Computed values

We ran DFT-PBE on lead aluminate (space group Amm2) and found that its volume is 14 Å³ per atom. In the lab, PbAl2O4 (P1) shows a volume of 14.14 Å³/atom (diffraction).

We ran r2SCAN, harmonic on Ba₃TiO₅ (space group I4/mcm) and found that its lowest optical phonon at Γ (negative if imaginary) by r2SCAN is -63 cm⁻¹, its highest phonon at Γ without the LO shift by r2SCAN is 771 cm⁻¹, its lowest phonon among the waves that double the cell (negative if imaginary) by r2SCAN is -95 cm⁻¹, its most imaginary phonon (negative, or 0 if there is none) by r2SCAN is -95 cm⁻¹ and its top of the phonon spectrum by r2SCAN is 799 cm⁻¹.

When LiBaF3 (space group Pm-3m) is calculated with TASK, the theoretical band gap is 8.9 eV. Experimentally, LiBaF3 (Pm-3m) has an optical gap of 10.08 eV (single crystal, VUV absorption edge).

We ran r2SCAN+U on LiNi₂AlO₄ (space group Cmmm) and found that its volume is 9 Å³ per atom.